Simulation summary

Task: estimate the r²SCAN result for S replacing Se in tetragonal CaLaSe2 (calcium lanthanum selenide) (I41/amd) (1/16 substitution).
Answer: lattice constant a 6.018 Å, c-axis lattice parameter 12.01 Å, average of the 6 shortest interatomic distances from the doping site 2.949 Å and lattice volume change on a per-atom basis -0.662 %

Q: What does HSE give for the neutral Ti vacancy (11-fold site) in trigonal Ti2Si (titanium silicide) (P31m) (simulation box of 27 atoms)?
A: The DOS within ~0.4 eV of E_F is 0.554 states/eV per atom.

Task: estimate the PET-MAD-S 1.6 (machine-learned potential) result for Se replacing Te (site 4 of 4) in monoclinic ordered CdS0.2Te0.8 (Cm) (1/12 substitution).
Answer: substitution energy -0.33 eV

Q: What does HSE give for Y3Rh4In7 (P-1)?
A: The DOS within ~0.4 eV of E_F is 0.439 states/eV per atom.

Q: What does PET-OMat-S (machine-learned potential) give for SrCaPtCuAl4 (Pm)?
A: The volume is 20.9 Å3/atom.

Task: estimate the mBJ result for Lu replacing Ag in chalcopyrite AgGaSe2 (I-42d) (1/8 substitution).
Answer: calculated widest band gap in the vicinity of the Fermi level 1.300 eV and calculated energy gap between occupied and unoccupied states 0.000 eV
As measured, undoped AgGaSe2 (I-42d) has a band gap of 1.7 eV (optical absorption edge).

Task: estimate the v2-sregTM result for Ni3AuSn6 (R-3m).
Answer: DOS within ~0.2 eV of E_F 0.367 states/eV per atom

Q: What does HSE give for Ge replacing In in chalcopyrite AgInS2 (1/8 substitution)?
A: The calculated widest band gap in the vicinity of the Fermi level is 1.085 eV and the calculated energy gap between occupied and unoccupied states is 0.000 eV.
In experiments on undoped AgInS2 (chalcopyrite, I-42d), the band gap is 1.9 eV (direct, at unspecified low temperature, electroreflectance).

Q: What does GGA-PBEsol give for a (100)-oriented surface of cubic Rb2MnHgCl6 (rubidium manganese mercury chloride) (Fm-3m) (14.4 Å thick) (remark: not the ground state)?
A: The magnetization M is 0.50 μB per atom.

Q: What does MACE-MPA-0 (machine-learned potential) give for monoclinic VHf2NbC4 (vanadium hafnium niobium carbide) (C2/m)?
A: The volume is 11.3 Å3/atom.

Q: What does r²SCAN give for hexagonal Cs4Rb2SbBi (P-6m2)?
A: The lattice constant a is 6.491 Å and the c-axis lattice parameter is 12.00 Å.

Q: What does r²SCAN give for the neutral Cu vacancy in primitive-mixed CuAu Cu2ZnSnS4 (simulation box of 32 atoms)?
A: The mean outward NN displacement Δr around the defect is -0.039 Å and the greatest distance moved by any host atom is 0.052 Å.